{"compound": "W2S3Se", "space_group": "Pmm2", "method": "HSE06@PBE", "computed band gap [eV]": 1.3}
{"compound": "LiCo3C", "space_group": "Pm-3m", "system": "spin-polarized, FM", "method": "DFT-PBE", "computed band gap [eV]": 0.0}
{"compound": "PbSnTe3", "space_group": "R3m", "method": "DFT (LDA)", "computed band gap [eV]": 0.0}
{"compound": "NiAl", "space_group": "Pnma", "method": "DFT-r2SCAN", "computed band gap [eV]": 0.0, "experiment": "NiAl (CsCl structure, Pm-3m): band gap 0 eV (metallic, no gap)"}
{"compound": "Pb2ZrTiO6", "space_group": "Amm2", "method": "GW (G0W0@PBE)", "computed band gap [eV]": 2.7}
{"compound": "BiSbSe3", "system": "two-dimensional (2D) nanosheet, in-plane εxx = εyy = +4.8%", "method": "PBE0@PBE", "computed band gap [eV]": 1.1}
{"compound": "SnBi2Sb2Te7", "space_group": "P3m1", "system": "biaxial ε∥ = +1.6%, (0001) plane", "method": "GLLB-SC", "computed band gap [eV]": 0.4}
{"compound": "InAl5N5Sb", "space_group": "P3m1", "method": "optB88-vdW", "computed band gap [eV]": 0.0}
{"compound": "Ru2GeSi", "space_group": "P21", "system": "biaxial ε∥ = +1.5%, (001) plane", "method": "HSE06@PBE", "remark": "doubtful: the step to a band edge, which was taken from another method's bands, may not hold here", "computed band gap [eV]": 0.2, "experiment": "unstrained RuSi0.5Ge0.5 (alloy, P213): band gap 0.2 eV (electrical transport)"}
{"compound": "Sn5Ge7", "space_group": "P3", "method": "DFT (LDA)", "computed band gap [eV]": 0.0}
{"compound": "FeCoMn2", "space_group": "Fm-3m", "method": "DFT-PBE", "computed band gap [eV]": 0.0}
{"compound": "Ta3Nb2C5", "space_group": "C2/m", "system": "biaxial ε∥ = +2.4%, (010) plane", "method": "WC", "computed band gap [eV]": 0.0}
{"compound": "Ta3NbC4", "space_group": "C2/m", "system": "-0.5% uniaxial strain along [001]", "method": "DFT-r2SCAN", "computed band gap [eV]": 0.0}
{"compound": "BaSrZr2O6", "space_group": "Amm2", "system": "+2.4% uniaxial strain along [001], other dimensions held", "method": "DFT-PBEsol", "computed band gap [eV]": 3.2}
{"compound": "GaP", "space_group": "R-3m", "system": "P = 8 GPa", "method": "r2SCAN+D3(BJ)", "computed band gap [eV]": 0.9, "experiment": "GaP (phase not stated) at ambient pressure: band gap 2.25 eV (298 K, from conductivity slope or optical absorption edge, not stated which)"}
{"compound": "CaTiO3", "space_group": "P4mm", "method": "PBE0", "computed band gap [eV]": 4.5, "experiment": "CaTiO3 (Pnma): band gap 3.4 eV"}